Calculated properties

Au₆CdSe₆Zr in R3 by PBEsol → volume 24.2 Å³ per atom
Li₂O₂Pd in Immm, biaxial ε_∥ = +3%, (100) plane by PBE (remark: without LO-TO splitting) → top optical phonon 522 cm⁻¹
Al4Se3S in P3m1, -0.8% biaxial strain in the (0001) plane by PBE+D3(BJ) (remark: without LO-TO splitting) → top optical phonon 476 cm⁻¹
cotunnite (PbCl2) in Pnma, +2.25% biaxial strain in the (010) plane, other dimensions held by PBE → hole mass (harmonic mean over directions) 2.593 m_e, energy relative to the unstrained cell 3.039 meV/atom, mean in-plane stress, positive in tension 0.695 GPa
TaTi in Cmmm by PBE → density of states at the Fermi level 1.744 states/eV per atom, mean Fermi velocity 3.672 10⁵ m/s
Sc4InN5 in C2/m, -1% uniaxial strain along [010] by PBEsol → volume 11.4 Å³ per atom
MgO in Fm-3m by r²SCAN+D3(BJ) → bulk modulus 176 GPa [measured: bulk modulus = 162.8 GPa (periclase, 298 K, adiabatic, Voigt-Reuss-Hill average)]
Cl₈ScTa in P2, biaxial ε_∥ = -1%, (001) plane by PET-OMat-S+D3(BJ) (machine-learned potential) → energy relative to the unstrained cell 0.619 meV/atom, mean in-plane stress, positive in tension -0.386 GPa
F₃Lu in P-3m1 by AM05 → calculated smallest direct gap 7.100 eV
Ag₃Cl₄Cu in R-3m by GFN1-xTB (tight binding) → elastic constant C33 93.15 GPa, elastic constant C44 23.95 GPa
CdMgO₆Zn₄ in P2/m, biaxial ε_∥ = +0.8%, (001) plane by mBJ → mean electron mass 0.31 electron masses
ordered Hf₀.₅Ti₀.₅Si₂ in Amm2, biaxial ε_∥ = +3%, (001) plane by r2SCAN → density of states within about 0.2 eV of the Fermi level 0.265 states/eV per atom
MgMnO2 in C2/m by PET-OMat-S (machine-learned potential) → volume 10.6 Å³ per atom
WVS2Te2, sheet, +3% biaxial strain in its plane by PBEsol → largest spin moment on one atom 0.000 μB, energy relative to the unstrained cell 20.78 meV/atom, mean in-plane stress, positive in tension 3.409 N/m
Mo₆NiSe₈ in R-3 by LDA → density of states within about 0.4 eV of the Fermi level 0.713 states/eV per atom, largest spin moment on one atom 0.000 μB
InO₄ScZn in R3m by MACE-MPA-0 (machine-learned potential) (remark: without LO-TO splitting) → top optical phonon 648 cm⁻¹
HfZr2O6 in Immm by PBEsol → calculated band gap 3.39 eV
Sn3S5Se in P3m1 by GLLB-SC → mean electron mass 0.40 electron masses
Hf₂N in P4₂/mnm by PBEsol → density of states within about 0.2 eV of the Fermi level 0.419 states/eV per atom
γ-GaSe, biaxial ε_∥ = -0.8%, (0001) plane by PBE+D3(BJ) → volume 24.3 Å³ per atom [measured: unstrained GaSe (P63/mmc): volume = 24.24 Å³/atom (diffraction)]
ordered Sb₂S₁.₅Se₁.₅ in Pm, biaxially strained by +2.4% in the (001) plane, cell otherwise fixed by PBE+D3(BJ) → mean electron mass 0.39 electron masses
Pb2SrP2O8 in R-3m by PBEsol → volume 13.2 Å³ per atom
Fe₂MnNi₆Pt₃ in Pmm2, biaxial ε_∥ = +1.2%, (100) plane by MACE-MPA-0 (machine-learned potential) → energy relative to the unstrained cell 2.888 meV/atom, mean in-plane stress, positive in tension 2.979 GPa
AgCu₂Pt in P2/m, biaxial ε_∥ = +2%, (001) plane by SevenNet-0 (machine-learned potential) → volume 14.8 Å³ per atom
SnSi3O8 in C2, -2.4% biaxial strain in the (001) plane by PBEsol → mean electron mass 0.71 electron masses
CaMg3 in Fm-3m by PET-MAD-S 1.6 (machine-learned potential) → volume 26.1 Å³ per atom
CrO₄RhZn in P4₃22 by r2SCAN → largest spin moment on one atom 2.870 μB
fluorite IrO2 in Fm-3m by rSCAN → density of states within about 0.2 eV of the Fermi level 0.448 states/eV per atom, mean Fermi velocity 4.713 10⁵ m/s
NbSeTe in P-6m2, P-6m2 order with 5% unlike pairs by PBE+D3(BJ) → density 7.109 g/cm³, mean distance to the nearest neighbour 2.675 Å, lattice constant a 3.523 Å, lattice constant c 26.04 Å
Si₄TaTi₃ in Pmmm, biaxially strained by +1.6% in the (001) plane, cell otherwise fixed by r2SCAN → mean distance to the nearest neighbour 2.613 Å, shortest distance from Ti to its first shell of neighbours 2.598 Å, longest distance from Ti to its first shell of neighbours 2.940 Å
SnGe2Si2 in R3m, -3.6% biaxial strain in the (0001) plane, other dimensions held by WC → density of states within about 0.2 eV of the Fermi level 0.213 states/eV per atom
S₂Zr in P-3m1 by LDA → lowest optical phonon at the zone centre (negative if imaginary) 165.5 cm⁻¹